| Crystal | Space group | Case | measured | Functional | Remark | Result |
|---|---|---|---|---|---|---|
| MgMoAu₂ | #123 | - | - | DFT (PBEsol) | - | V/N 16 Å^3/atom |
| 1T-PtS₂ | #164 | pressurized to 3 GPa | PtS2 (P-3m1) at ambient pressure: band gap 0.95 eV (layer-type structure) | QSGW | - | theoretical electronic band gap 0.5 eV |
| HgPb3Se3Te | R3m | at 6 GPa | - | DFT (PBEsol) | without LO-TO splitting | maximum zone-center phonon frequency (no LO-TO splitting) 158 cm-1 |
| BiGaTeO₆ | #149 | - | band gap 3.49 eV (298 K, UV-vis diffuse reflectance) | RS-DDH | - | theoretical min. direct gap 4.212 eV |
| CdZn5S4Se2 | P3m1 | +1.12% shear strain between [11-20] and [1-100] | - | DD-RSH-CAM+SOC | - | theoretical electronic band gap 2.2 eV |
| Rb2NaInI4 | P2/m | - | - | DFT (PBEsol) | - | isotropic shear modulus μ (Hill approximation) 6.10 GPa; Young's modulus E in the Hill approximation 15.97 GPa; Poisson's ratio (Hill) 0.310; longitudinal wave velocity of the polycrystalline aggregate 2.351 km/s; v_t (polycrystal) 1.234 km/s |
| Al₂NP | #31 | - | - | DFT (PBEsol) | - | isotropic shear modulus μ (Hill approximation) 52.24 GPa; Young's modulus E in the Hill approximation 136.8 GPa; Poisson's ratio (Hill) 0.309; calculated Vickers hardness (empirical relation) 7.888 GPa; longitudinal wave velocity of the polycrystalline aggregate 8.193 km/s |
| Y₂S₂Se | #71 | - | - | DFT (r2SCAN) | - | hole conductivity effective mass (directional harmonic mean) 0.706 mₑ; isotropic shear modulus μ (Hill approximation) 28.11 GPa; Young's modulus E in the Hill approximation 72.08 GPa; Poisson's ratio (Hill) 0.282; longitudinal wave velocity of the polycrystalline aggregate 4.900 km/s |